Calculated properties

Task: estimate the DFT (PBEsol) result for Ti4PtGa (I422) (biaxially strained by +1.6% in the (110) plane).
Answer: DOS within ~0.2 eV of EF 1.280 states/eV per atom, strain energy Es 2.509 meV atom⁻¹ and mean in-plane stress σ∥ (positive = tensile) 1.612 GPa

Q: What does DFT-LDA give for chalcopyrite MgGeP2 (external pressure of 4.5 GPa)?
A: The volume per atom is 20.3 Å³/atom.

Task: estimate the r2SCAN meta-GGA result for Ti2NbVO8 (P2/m) (biaxially strained by +0.5% in the (001) plane).
Answer: cell length a 4.664 Å, b lattice parameter 3.009 Å, cell parameter along the c axis 9.276 Å, density 4.689 g/cm³, average nearest-neighbor distance ⟨dNN⟩ 1.927 Å and shortest V–neighbor distance in the first coordination shell 1.995 Å

Task: estimate the DFT (PBEsol) result for ZrVCu2Ga4 (P4mm).
Answer: volume per atom 14.9 Å³/atom

Task: estimate the r2SCAN meta-GGA result for Cu3AuS2 (R32).
Answer: lowest optical phonon frequency at Γ (imaginary shown as negative) 26.28 1/cm

Q: What does PBEsol+SOC give for BaIrSiO6 (P312)?
A: The DOS within ~0.2 eV of EF is 0.459 states/eV per atom, the maximum local spin moment is 0.539 μB and the magnitude of the largest atomic orbital magnetic moment is 0.123 μB.

Q: What does PET-MAD-S 1.6 (machine-learned potential) give for Hf2NbMo3 (R-3m)?
A: The lowest optical phonon frequency at Γ (imaginary shown as negative) is 122.0 1/cm.

In the lab, unstrained FeNbO4 (P2/c) shows a volume of 10.82 Å³/atom (diffraction).
Task: estimate the DFT (PBEsol) result for monoclinic FeNbO4 (P2/c) (-2% biaxial strain in the (001) plane).
Answer: volume per atom 10.6 Å³/atom

Task: estimate the BLYP result for In2Ti2O7 (C2/m) (biaxially strained by -2% in the (001) plane).
Answer: calculated band-gap energy 3.28 eV

Q: What does BEEF-vdW give for Ta3Cr5 (P4/mmm)?
A: The DOS within ~0.2 eV of EF is 0.642 states/eV per atom.

Q: What does PET-MAD-S 1.6 (machine-learned potential) give for Mg2Hg2ZnTe5 (R3m) (remark: without LO-TO splitting)?
A: The ω_max(Γ) is 211 1/cm.

Q: What does DFT (PBEsol) give for Mg3Ga2O6 (R3m) (remark: doubtful)?
A: The reciprocal of the direction-averaged inverse hole effective mass is 2.650 m_e.